Simulation summary

AgCu2 (P6_3/mmc, #194)
functional: optB88-vdW
DOS within ~0.2 eV of EF: 0.289 states/eV per atom

Ta4GaC2As (P-6m2, #187)
functional: PBEsol
stiffness matrix element C33: 326.0 GPa
stiffness matrix element C44: 178.3 GPa
Poisson's ratio (Hill): 0.261
polycrystalline longitudinal elastic wave velocity vl: 5.405 km s⁻¹
transverse elastic wave velocity in the polycrystal: 3.074 km s⁻¹
Debye temperature from elastic wave velocities: 422.4 K

SrGe4O9 (C2, #5)
functional: rigid-ion Morse (force field)
volume per atom: 13.2 Å3/atom
observed: SrGe4O9 (P321): volume = 12.60 Å³/atom (293 K, diffraction)

Ti2Sn3S7Se3 (P3m1, #156), uniaxially strained by +0.75% along [11-20]
functional: r2SCAN+D3(BJ)
remark: doubtful
volume per atom: 22.5 Å3/atom

Li3MoO3F3 (R3, #146), at 4.5 GPa
functional: PBEsol
remark: without LO-TO splitting
highest-frequency Γ mode without LO–TO splitting: 933 cm⁻¹

MgBeC4 (Cmmm, #65)
functional: PBEsol
conduction-band effective mass: 0.39 m_e

BaCo2B2 (I4/mmm)
functional: PBEsol
remark: without LO-TO splitting
highest-frequency Γ mode without LO–TO splitting: 624 cm⁻¹

MoN2F4 (P-1, #2)
functional: r2SCAN+rVV10
maximum first-shell bond length around nitrogen: 1.093 Å

Hf2SSe2Te (P3m1, #156)
functional: OFR2
DOS within ~0.2 eV of EF: 0.198 states/eV per atom

CdSnS2 (P4/mmm)
functional: HSE06
DOS within ~0.4 eV of EF: 0.122 states/eV per atom

CaCu2Zn2 (I4/mmm, #139)
functional: LDA (VWN)
theoretical bandgap: 0.00 eV

Pd5SnSi (P4/mmm)
functional: vdW-DF
volume per atom: 17.0 Å3/atom

Ir2CuNiAl4 (C222, #21)
functional: PET-OMat-S (machine-learned potential)
Voigt–Reuss–Hill shear modulus: 93.81 GPa
polycrystalline Young's modulus (Hill): 239.4 GPa
Poisson's ratio (Hill): 0.276
polycrystalline longitudinal elastic wave velocity vl: 5.653 km s⁻¹
transverse elastic wave velocity in the polycrystal: 3.143 km s⁻¹
Debye temperature from elastic wave velocities: 438.4 K

V2Pt (Fmmm)
functional: rev-vdW-DF2
volume per atom: 14.0 Å3/atom

CsRb2As (Fm-3m, #225)
functional: PBEsol
ΔEf: -0.26 eV per atom

Ir2Si (Fm-3m)
functional: MACE-MPA-0 (machine-learned potential)
lowest ω_opt(Γ) (< 0 if imaginary): 139.7 cm⁻¹

InGa3AlSb5 (R3m), +1% biaxial strain in the (0001) plane
functional: PBEsol
lowest ω_opt(Γ) (< 0 if imaginary): 29.15 cm⁻¹

PbMg2ZnSe4 (Pm, #6)
functional: PET-MAD-S 1.6 (machine-learned potential)
compression modulus: 39 GPa

Mg5InSi (P4/mmm)
functional: HSE06
remark: doubtful: the k-mesh, or the interpolation on it, may be too coarse
DOS within ~0.2 eV of EF: 0.294 states/eV per atom

LiNa2BiCl6 (R3, #146)
functional: LDA
remark: doubtful: it includes the strain energy of another functional's geometry
ΔEf: -1.64 eV per atom

Pd9InSb2 (P-3m1, #164), at the lattice parameters of Ni9InSb2
functional: PBEsol
remark: without LO-TO splitting
highest-frequency Γ mode without LO–TO splitting: 343 cm⁻¹

In2GaAlSbAs2P (Cm, #8)
functional: PBEsol
compression modulus: 60 GPa

Cd5S4Se (Cm, #8), uniaxially strained by +4.5% along [010]
functional: PBEsol
remark: without LO-TO splitting
highest-frequency Γ mode without LO–TO splitting: 288 cm⁻¹

Y2NS (P6_3/mmc, #194)
functional: r2SCAN
phonon contribution to the basal-plane electrical resistivity at room temperature: 29.35 uOhm cm
phonon contribution to the c-axis resistivity at room temperature: 140.7 uOhm cm
EPC constant λ: 0.554
electronic mean free path at room temperature: 4.684 nm

La2InNiB2N2 (P-4m2, #115)
functional: SCAN
theoretical bandgap: 0.00 eV

Ba2SeTe (R-3m, #166), at the lattice parameters of Pb2SeTe
functional: HSE06
theoretical smallest direct gap: 1.988 eV

NbVN (P4/nmm, #129)
functional: r2SCAN
phonon contribution to the basal-plane electrical resistivity at room temperature: 14.22 uOhm cm
phonon contribution to the c-axis resistivity at room temperature: 51.19 uOhm cm
EPC constant λ: 0.569
electronic mean free path at room temperature: 6.042 nm

TaNbCu3Al3 (P4mm, #99), under biaxial strain of +1.5% in the (001) plane
functional: HSE06
lowest ω_opt(Γ) (< 0 if imaginary): 110.5 cm⁻¹

InAl4As4Sb (I-4m2)
functional: PET-MAD-S 1.6 (machine-learned potential)
lowest ω_opt(Γ) (< 0 if imaginary): 54.74 cm⁻¹

CsRbKNaS2 (Pmm2)
functional: r2SCAN
volume per atom: 32.3 Å3/atom

Ga2Te2BrI (Cm)
functional: r2SCAN+D3(BJ)
lowest ω_opt(Γ) (< 0 if imaginary): 33.44 cm⁻¹

NbRh4Al5 (P4/mmm), on the lattice of NbNi4Al5
functional: HSE06
theoretical bandgap: 0.00 eV